Within HSE06 hybrid DFT, a sheet of ordered In₀.₇₅Ga₀.₂₅Te is found to have a computed smallest valence-to-conduction band gap at the same k-point of 1.980 eV.

trigonal Sc₂InN₃ in P3̄m1, trigonal was studied in HSEsol, where its computed smallest valence-to-conduction band gap at the same k-point equals 2.595 eV.

tetragonal ordered Sc₀.₂₅Ga₀.₅Al₀.₂₅N in P4̄2m, tetragonal (P = 8 GPa) was studied in DFT (PBEsol), where its computed smallest valence-to-conduction band gap at the same k-point equals 3.174 eV.

ScAl3O6 in P-3m1 was studied in DFT (PBE), where its computed smallest valence-to-conduction band gap at the same k-point equals 4.119 eV.

orthorhombic TlGeI₃ in Cmcm, orthorhombic was studied in HSE06@PBE, where its computed smallest valence-to-conduction band gap at the same k-point equals 2.403 eV.

Within GLLB-SC, BaSrHf2O6 in P4/mmm (+1.5% biaxial strain in the (001) plane) is found to have a computed smallest valence-to-conduction band gap at the same k-point of 6.783 eV.

Within HSE06@PBE, monoclinic AlB₄N₃As₂ in Cm, monoclinic is found to have a computed smallest valence-to-conduction band gap at the same k-point of 2.058 eV.

orthorhombic HgPb₃STe₃ in Pmm2, orthorhombic was studied in B3LYP, where its computed smallest valence-to-conduction band gap at the same k-point equals 1.358 eV.

cubic Cs₂AgInF₆ in Fm3̄m, cubic (lattice parameters set to Cs₂NaInF₆ values) was studied in r²SCAN+rVV10, where its computed smallest valence-to-conduction band gap at the same k-point equals 2.478 eV.

trigonal zinc silicon nitride in P3m1, trigonal (P = 4.5 GPa) was studied in HSE06 hybrid DFT, where its computed smallest valence-to-conduction band gap at the same k-point equals 1.981 eV.

Within DFT (PBE), rhombohedral ZrSn₃S₈ in R3̄m, rhombohedral is found to have a computed smallest valence-to-conduction band gap at the same k-point of 0.736 eV.

15R-ZnS in R3m (started as R3m (form 2)) was studied in HSE06 hybrid DFT, where its computed smallest valence-to-conduction band gap at the same k-point equals 3.424 eV. Measurements on ZnS (F-43m) find a band gap of 3.7 eV (295 K, optical transmission).

Within DFT (PBEsol), monoclinic InB₂N₂P in Cm, monoclinic is found to have a computed smallest valence-to-conduction band gap at the same k-point of 0.849 eV.

Within HSE06 hybrid DFT, trigonal Ge₅Si in P3m1, trigonal is found to have a computed smallest valence-to-conduction band gap at the same k-point of 1.058 eV.

tetragonal NaZnP in P4/nmm, tetragonal was studied in HSE06 hybrid DFT, where its computed smallest valence-to-conduction band gap at the same k-point equals 1.812 eV.

Within r2SCAN meta-GGA, orthorhombic ordered LiCl₀.₇₅Br₀.₂₅ in Cmmm, orthorhombic (uniaxial strain ∥ [100]: -3%, transverse dimensions constant) is found to have a computed smallest valence-to-conduction band gap at the same k-point of 6.548 eV.